Calculations on Mn3PtZn4 [Cmmm] with SevenNet-l3i5 (machine-learned potential) yield a bulk modulus K of 94 GPa.
With PBEsol, we obtain for Hf$_4$C$_3$N [R$\bar{3}$m] a unit cell dimension a of 3.242 Å, a lattice constant c of 31.68 Å, a calculated density of 13.20 g/cm^3 and a mean nearest-neighbour distance of 2.268 Å.
With rev-vdW-DF2, we obtain for Ga$_3$AlB$_2$N$_6$ [Cm] (remark: doubtful) a harmonic mean of the directional hole effective masses of 0.767 m_0.
Calculations on In2GaBSb4 [Pm] with TPSS yield a calculated bandgap of 0.00 eV.
With PBEsol+D3, we obtain for Ge$_3$SiO$_8$ [C2/m] an average volume per atom of 9.1 A^3/atom.
With LDA, we obtain for ZrN [P6$_3$/mmc] an average volume per atom of 12.0 A^3/atom. As measured, ZrN (Fm-3m) has a volume of 11.99 Å³/atom (diffraction).
Calculations on rock-salt GaAs [Fm$\bar{3}$m] (on the lattice of AlAs) with MACE-MPA-0 (machine-learned potential) (remark: without LO-TO splitting) yield a highest-frequency Γ mode without LO–TO splitting of 124 cm⁻¹. As measured, unstrained GaAs (F-43m) has a highest zone-centre phonon of 269.1 cm⁻¹ (polycrystal, 295 K, micro-Raman).
With PET-MAD-S 1.6 (machine-learned potential), we obtain for RuCuAl [F-43m] an average volume per atom of 14.8 A^3/atom.
Calculations on Pd6GeSi5 [P4mm] with PBEsol yield an average volume per atom of 14.2 A^3/atom.
Calculations on sulvanite-type Cu$_3$TaTe$_4$ with PBEsol0 yield a calculated bandgap of 2.51 eV.
Calculations on AuGaO$_2$ [P3m1] (on the lattice of AuAlO2) with PBE+D3(BJ) yield a Fermi velocity averaged over the Fermi surface of 1.297 10⁵ m/s.
Calculations on LaScNb$_2$O$_8$ [I$\bar{4}$] (-1.5% uniaxial strain along [001]) with PBEsol yield a unit cell dimension a of 5.206 Å, a lattice constant c of 10.75 Å, a calculated density of 5.673 g/cm^3, a mean nearest-neighbour distance of 1.952 Å, a min. Nb–1NN distance of 1.872 Å and a longest center-to-vertex distance in the Nb coordination polyhedron of 1.880 Å.
Calculations on monoclinic InSe [C2/m] with PBE+D3(BJ) yield an average volume per atom of 25.9 A^3/atom.
With PBEsol, we obtain for Cs4HfTiCl12 [R-3m] (at 8 GPa) a unit cell dimension a of 6.631 Å, a lattice constant c of 32.45 Å, a calculated density of 4.771 g/cm^3, a mean nearest-neighbour distance of 2.563 Å, a min. Cs–1NN distance of 3.292 Å and a longest center-to-vertex distance in the Cs coordination polyhedron of 3.336 Å.
With PET-OMat-S (machine-learned potential), we obtain for a sheet of Bi2SSeTe (-0.75% biaxial strain in its plane) (remark: without LO-TO splitting) a highest-frequency Γ mode without LO–TO splitting of 219 cm⁻¹.
With PBEsol, we obtain for V3BiSb [R-3m] (+0.5% biaxial strain in the (0001) plane) an average volume per atom of 17.8 A^3/atom.
Calculations on alpha-quartz SiO2 [P3221] (+2.4% uniaxial strain along [0001]) with non-SCC DFTB (tight binding) yield an average volume per atom of 12.6 A^3/atom. When unstrained SiO2 (P3121) is measured, the volume is 12.58 Å³/atom (diffraction).
Calculations on NaSb [P2$_1$/c] with PBE yield a smallest separation between any sodium atom and another atom of 3.248 Å.
Calculations on CdZnO$_2$ [R3m] (on the lattice of MgZnO2) with PBEsol yield a mean nearest-neighbour distance of 1.945 Å and a mean distance between the cadmium site and the 4 closest atoms of 2.069 Å.
Calculations on CaMg$_4$Zr [P$\bar{6}$m2] with revPBE yield a DOS near E$_F$ (about ±0.4 eV) of 0.985 states/eV per atom.
Calculations on Cs$_2$TeCl$_3$I$_3$ [R3m] with PET-OMat-S (machine-learned potential) yield an average volume per atom of 44.1 A^3/atom.
With PBE, we obtain for Y$_2$Cl$_3$Br$_3$ [Pm] (remark: doubtful) a harmonic mean of the directional hole effective masses of 1.983 m_0.
With PET-OMat-S (machine-learned potential), we obtain for SnI$_2$ [R$\bar{3}$m] (remark: doubtful: it includes the strain energy of another functional's geometry) a heat of formation of -0.65 eV atom⁻¹. As measured, SnI2 (C2/m) has a formation enthalpy of -143.5 kJ/mol, or -0.4958 eV/atom (298 K).
Calculations on Mg$_2$SnSe$_3$ [Immm] with PBEsol yield a bulk modulus K of 60 GPa.
Calculations on 1T-HfSe$_2$ [P$\bar{3}$m1] (at 4 GPa) with r²SCAN+D3(BJ) yield a volume change of -8.813 %.
Calculations on Lu$_2$PCl$_2$Br [P2/m] (on the lattice of Sc2PCl2Br) with HSE06 yield a calculated bandgap of 1.96 eV.
With LDA, we obtain for GaAl2B3N6 [Amm2] (remark: doubtful: it includes the strain energy of another functional's geometry) a heat of formation of -1.11 eV atom⁻¹.
Calculations on PbAl$_2$ZrO$_6$ [I$\bar{4}$2m] with LDA yield a calculated bandgap of 1.90 eV.
Calculations on TiSiO$_4$ [Cmmm] (+3% biaxial strain in the (001) plane) with GW (G₀W₀@PBE) yield a calculated lowest direct bandgap of 2.893 eV.
Calculations on Ga$_6$PNAs$_4$ [Pmm2] with PBEsol (remark: doubtful: the result may have an error that comes from the set-up or the analysis) yield an avg. 1NN shell distance (Ga site) of 2.313 Å.
With HSEsol, we obtain for MoW2Se9 [Cmmm] a calculated bandgap of 0.00 eV.
Calculations on Bi$_7$As$_3$ [Cm] with LDA (remark: doubtful) yield a DOS near E$_F$ (about ±0.2 eV) of 0.144 states/eV per atom.